Simulation summary

Crystal  Symmetry  System  Method  Remark  Result  observed
W$_2$Re  Fmmm  (001) biaxial strain, ε$_∥$ = +2%, ε$_⊥$ = 0  PBEsol  -  average nearest-neighbor distance 2.717 Å; d$_{min}$(Re–first shell) 2.717 Å; longest Re bond length in the first coordination shell 2.769 Å  -
CoSbS  P2$_1$3  uniaxial ε_[001] = -1.5%, ε$_⊥$ = 0  LDA  -  CBM effective mass 4.29 m_0  -
Lu$_3$Pt$_2$PdBi$_3$  Imm2  -  LAK  doubtful  average DOS within approximately ±0.2 eV of the Fermi level 0.021 states/eV per atom  -
LiBiWO$_6$  Imma  -  PBEsol  -  cell volume per atom 15.9 Å³ per atom  -
hexagonal diamond Si  P6$_3$/mmc  -  PBEsol  -  isotropic shear modulus μ (Hill approximation) 60.51 GPa; aggregate Young's modulus Y (VRH) 149.4 GPa; total energy with respect to the diamond structure 9.49 meV/atom; VRH Poisson's ratio 0.235; Vickers hardness predicted by an empirical model 9.137 GPa  Si (Fd-3m): shear modulus 66.2 GPa, Young's modulus 165 GPa (single crystal, whisker); Si (cubic, Fd-3m): Knoop hardness 1150 kgf/mm² (298 K); Si (diamond cubic, Fd-3m): Poisson's ratio 0.28 (300 K, (100) orientation)
Mo$_2$SSe$_3$  P3m1  -0.75% (0001) biaxial strain  PBE+D3(BJ)  -  E$_{strained}$ − E$_{unstrained}$ 1.589 meV/atom; average in-plane stress (σ$_{xx}$ + σ$_{yy}$)/2 (tensile > 0) -1.730 GPa  -
FeCo$_2$  P-6m2  at a pressure of 12 GPa  SevenNet-0 (machine-learned potential)  -  cell volume per atom 10.2 Å³ per atom  -
CdZnGe$_4$O$_{10}$  Amm2  -  PBEsol  doubtful  hole effective mass m$_h$* harmonically averaged over directions 1.287 m_0  -
CsCl-type RuAl  -  -  PBEsol  -  cell volume per atom 13.2 Å³ per atom  volume 13.39 Å³/atom (diffraction)
KMgScN$_2$  P-4m2  +1.6% [001] uniaxial strain  PBEsol  -  lowest q = 0 optical phonon frequency ν$_{opt}$ (minus sign if imaginary) 48.57 cm⁻¹  -
Y$_3$AlN$_4$  R-3m  -  PBEsol  -  enthalpy of formation -1.57 eV atom⁻¹  -
CdHg$_2$Se$_2$Te  Imm2  -  rSCAN  -  average DOS within approximately ±0.2 eV of the Fermi level 0.416 states/eV per atom  -
MnVSi$_2$  P2$_1$  -  PBEsol  -  d$_{min}$(Si–first shell) 2.245 Å; longest Si bond length in the first coordination shell 2.901 Å  -
diamond (C)  -  -  PBE  -  cell volume per atom 5.8 Å³ per atom  volume 5.67 Å³/atom (323 K, diffraction)
In3AlP3As  R3m  -  PBE  -  enthalpy of formation -0.31 eV atom⁻¹  -
Sr2ScTaO6  Pmm2  -  PBEsol  doubtful: it includes the strain energy of another functional's geometry  enthalpy of formation -3.23 eV atom⁻¹  -
Ge$_2$SSe  -  2D form, in-plane ε$_{xx}$ = ε$_{yy}$ = +2%  HSE06@PBE  -  calculated band-gap energy 1.70 eV  -
YSc2InN4  P1  -  PET-OMat-S (machine-learned potential)  without LO-TO splitting  top zone-centre optical mode 586 cm⁻¹  -
BaSrZr2O6  P4/mmm  -  MACE-MPA-0 (machine-learned potential)  -  cell volume per atom 15.1 Å³ per atom  -
Na$_3$SbO$_4$  P-43n  -2% (111) biaxial strain  PBEsol  -  cell volume per atom 14.9 Å³ per atom  unstrained Na3SbO4 (P2/c): volume 12.21 Å³/atom (diffraction)
WAs2  P6222  -  revTPSS  -  enthalpy of formation 0.29 eV atom⁻¹  -
NiAs-type MoN  P63/mmc  -4.5% uniaxial strain along [0001]  LDA  -  average DOS within approximately ±0.2 eV of the Fermi level 0.432 states/eV per atom; average Fermi velocity 7.147 10⁵ m/s; E$_{strained}$ − E$_{unstrained}$ 45.82 meV/atom; uniaxial tensile stress (negative in compression) -33.23 GPa  -
WMoS$_2$Te$_2$  Cm  (100) biaxial strain, ε$_∥$ = +1.5%, ε$_⊥$ = 0  LDA  -  calculated lowest direct bandgap 1.118 eV  -
MnFeNi  P3m1  -  PBEsol  -  average DOS within approximately ±0.2 eV of the Fermi level 1.292 states/eV per atom; average Fermi velocity 2.782 10⁵ m/s; direction-averaged Drude plasma frequency 5.878 eV; Drude plasma frequency for light polarized in the basal plane 6.723 eV; c-axis Drude plasma frequency 3.642 eV; ⟨ρλ⟩ (orientational average) 5.588 10⁻¹⁶ Ω m²  -
InAlPSb  Pmm2  uniaxial ε_[001] = -3%, ε$_⊥$ = 0  LDA  -  E$_{strained}$ − E$_{unstrained}$ 6.618 meV/atom; uniaxial tensile stress (negative in compression) -2.738 GPa  -
NaLi$_2$H$_3$  P-3m1  -  PBEsol  -  unit cell dimension a 3.026 Å; unit-cell edge length c 7.427 Å; density ρ 1.125 g/cm³; average nearest-neighbor distance 2.110 Å; d$_{min}$(Li–first shell) 2.075 Å; longest Li bond length in the first coordination shell 2.081 Å  -
GaAl$_2$As$_3$  I-4m2  +2% [001] uniaxial strain  TASK  doubtful  CBM effective mass 0.33 m_0  -
Pt$_2$SSe$_3$  P2$_1$/m  -  GFN1-xTB (tight binding)  doubtful: it relaxed to a cell whose proportions differ from the given one's by over 8%  calculated band-gap energy 0.00 eV  -
InN  F-43m  -  r²SCAN  -  transverse sound velocity v$_t$ of the polycrystalline aggregate 2.836 km s⁻¹; Debye temperature from elastic constants 378.6 K  InN (P63mc): Debye temperature 660 K (calorimetric, fit over narrow temperature range, heat capacity Debye fit)
Ni$_5$CuAl$_6$  Cmmm  [001]–[100] shear strain: +2.4%  PBEsol  -  calculated band-gap energy 0.00 eV  -
V$_4$CrN$_5$  I4/m  -  SevenNet-l3i5 (machine-learned potential)  -  isotropic shear modulus μ (Hill approximation) 63.54 GPa; aggregate Young's modulus Y (VRH) 177.3 GPa; elastic constant C$_{11}$ 466.4 GPa; elastic constant C$_{12}$ 183.3 GPa; elastic constant C$_{13}$ 176.9 GPa; elastic constant C$_{33}$ 527.8 GPa  -
ScAl$_2$Sb$_3$  P-6m2  -  MACE-MPA-0 (machine-learned potential)  -  K$_0$ 53 GPa  -